Compound; Space group; Theory; Remark; Result; experiment
m-LaVO4; -; BLYP; -; volume 14.8 Å³/atom; volume = 13.90 Å³/atom (293 K, diffraction)
CsCl-type TmAu; Pm-3m; DFT-PBE; -; volume 22.4 Å³/atom; volume = 21.73 Å³/atom (diffraction)
CsSbSe2; #14; vdW-DF2; -; "lattice constant a 8.244 Å; lattice constant b 10.393 Å; lattice constant c 7.717 Å; cell angle β 101.23 degrees"; -
Ag6Mo10O33; #2; PBE+U; it relaxed far from the starting structure; energy of formation -1.62 eV/atom; -
perovskite YTiO3; -; MS2; -; energy of formation -3.38 eV/atom; -
double hexagonal close-packed La; -; DFT-PBE; -; volume 37.1 Å³/atom; volume = 37.42 Å³/atom (diffraction)
chalcopyrite AgAlTe2; -; hybrid DFT (HSE06); -; volume 30.8 Å³/atom; volume = 29.31 Å³/atom (diffraction)
MgCu2-type ZrFe2; -; hybrid DFT (HSE06); -; "spin moment of Zr 0.97 μB; spin moment of Fe 3.03 μB"; ordered moment = 0.32 μB (for Zr, opposite to the moments of iron, at 4.2 K, by polarised neutron diffraction, on a single crystal), ordered moment = 2.11 μB (single crystal, for Fe, 4.2 K, polarized and unpolarized neutron diffraction)
InNbO4; #13; HSEsol; -; calculated band gap 4.91 eV; -
CeIn3; Pm-3m; AM05; -; spin moment of Ce 0.63 μB; ordered moment = 0.65 μB (AuCu3 type, for Ce)
KAg2PS4; I-42m; hybrid DFT (HSE06); -; calculated band gap 2.40 eV; optical gap = 2.92 eV (at an unstated temperature, from a Tauc plot)
Cs2CuCl4; #62; r²SCAN+rVV10; -; "lattice constant a 9.673 Å; lattice constant b 7.490 Å; lattice constant c 12.200 Å"; a = 9.65, b = 7.48, c = 12.26 Å (orthorhombic, single crystal, 0.3 K, Pnma setting, diffraction, on the paper's own axes)